Ga₂In₂Sb₃As (P3m1, No. 156), biaxial ε_∥ = +3%, (0001) plane | r2SCAN+rVV10 | theoretical band gap: 0.00 eV
Pd₄S (P-42₁c, No. 114), under uniaxial strain of -1% in the [110] direction | TASK | theoretical band gap: 0.00 eV
CaCs₂S₂ (Ibam, No. 72) | DD-PBE0 | theoretical band gap: 4.53 eV
cubic perovskite ZrBaO₃ | DD-RSH-CAM | theoretical band gap: 5.91 eV [experiment: band gap 5.1 eV (powder, UV-vis diffuse reflectance)]